## TaW3Mo2 [Cm]
r2SCAN+rVV10 results
density of states within about 0.4 eV of the Fermi level: 0.402 states/eV per atom

## Zr2NbCN2(010) surface [Imm2], 4.5 Å thick
r²SCAN results
density of states within about 0.2 eV of the Fermi level: 0.413 states/eV per atom

## CuZnO2, (110)-cut slab, t_film ≈ 8 Å, surface ∥ parent {110}_tet, Ge replacing the outermost Cu
r²SCAN results
electron affinity: 4.57 eV

## NbS2, neutral sulfur-site vacancy in a sheet, S-rich case, periodic cell with 36 atoms
SevenNet-l3i5 (machine-learned potential) results
formation energy: 2.02 eV

## Ti, (10-10)-cut slab, about 14 Å thick, with niobium in place of the outermost titanium
LDA results
density of states within about 0.2 eV of the Fermi level: 1.281 states/eV per atom
largest spin moment on one atom: 0.000 μB

## Mo2SSe3 [Pmn2_1]
rev-vdW-DF2 results
formation energy: -0.77 eV per atom

## B1 NaH(001) surface, 21.5 Å thick
PBE results
calculated smallest direct gap: 4.050 eV

## SnGe3 [P3m1], phosphorus at the tin position, 11.1% P-doped
vdW-DF-cx results
density of states within about 0.4 eV of the Fermi level: 0.141 states/eV per atom

## Cd2Zn4S3Se3 [Cm]
r²SCAN results
formation energy: -0.85 eV per atom

## GaBSb2 [R3m]
r²SCAN results
density of states within about 0.4 eV of the Fermi level: 0.045 states/eV per atom

## Co2PtPdSi2 [P-4m2]
WC results
density of states within about 0.4 eV of the Fermi level: 0.535 states/eV per atom

## TiNiAl2(100) surface [I4/mmm], 4.3 Å thick
r²SCAN results
work function: 4.27 eV

## BaPbZr2O6 [P4/mmm]
mBJ results
calculated band gap: 4.27 eV

## CdHg4Te5(100) surface [I-4m2], 4.7 Å thick
PBEsol+D3 results
ionization potential: 5.16 eV

## SrB4S7 [Pmn2_1], potassium at the strontium position, substituted fraction x = 1/4
PBEsol+D3 results
calculated widest gap near the Fermi level: 2.586 eV
calculated gap between filled and empty levels: 0.000 eV

## As2Sb2SeTe5 [Cm], neutral tellurium-site vacancy (site 3 of 5), 30-atom supercell, elemental reference states
PBE results
formation energy: 1.24 eV

## Al2PSb [Cm]
PET-OMat-S (machine-learned potential) results
volume: 25.3 Å³ per atom

## Sb2Se3 [Pnma], sheet, 2 layers
HSE03 results
calculated smallest direct gap: 1.220 eV
observed: bulk Sb2Se3 (orthorhombic, Pnma): smallest direct gap 1.17 eV (298 K)

## MgCdSe2(11-20) surface [R-3m], 3.9 Å thick
PBE results
electron affinity: 4.05 eV

## Cu4Al3(11-20) surface [R-3m], 5.4 Å thick
r²SCAN results
density of states within about 0.2 eV of the Fermi level: 0.393 states/eV per atom

## MgZn2CdO4 [Pm]
PBE results
mean electron effective mass: 0.16 electron masses

## cubic ZrN, neutral nitrogen interstitial, Zr-rich case, periodic cell with 32 atoms
PBEsol results
formation energy: 6.96 eV

## Sn2PbGe3Se6, sheet
PBE results
remark: doubtful
ionization potential: 5.13 eV

## MoPt [Pmma], (001) surface, 19.7 Å film
PET-OMat-S (machine-learned potential) results
surface energy: 2.02 J/m²

## CdScInO4 [R3m], neutral Cd vacancy, 28-atom cell
PBE results
calculated widest gap near the Fermi level: 1.423 eV
calculated gap between filled and empty levels: 0.000 eV

## InGaZnO4 [R3m]
HSE06@PBE results
calculated widest gap near the Fermi level: 3.066 eV
calculated gap between filled and empty levels: 3.066 eV
observed: InGaZnO4 (R-3m): band gap 3.27 eV (powder, optical gap)

## Al2AsP [P-4m2], neutral O interstitial, 32-atom cell, from the pure elements
PBEsol+D3(BJ) results
remark: doubtful: it includes the strain energy of another functional's geometry
formation energy: -2.10 eV

## α-quartz SiO2(0001) surface, 12.7 Å thick
HSE06@PBE results
electron affinity: 3.93 eV
observed: SiO2 (amorphous): electron affinity 0.9 eV (298 K)

## LiMg14Sn [Amm2], neutral lithium antisite on the magnesium site (site 7 of 7), 32-atom supercell, elemental reference states
r2SCAN+rVV10 results
formation energy: -0.18 eV

## 6H-SiC [P63mc], Sb substituting for Si (site 1 of 3), 16.7% Sb
PBE0@PBE results
calculated gap between filled and empty levels: 1.845 eV
net spin moment of the cell: 1 μB
largest spin moment on one atom: 0.235 μB

## SrHg2Si2 [Imm2], under -1.2% of biaxial strain in the (001) plane (on the ordered crystal's own axes)
PBE results
lattice constant a: 4.013 Å
lattice constant b: 5.168 Å
lattice constant c: 11.35 Å

## Al5GaN6 [P3m1], carbon at the nitrogen position (site 6 of 6), substituted fraction x = 1/24
HSE03 results
remark: doubtful
net spin moment of the cell: 1 μB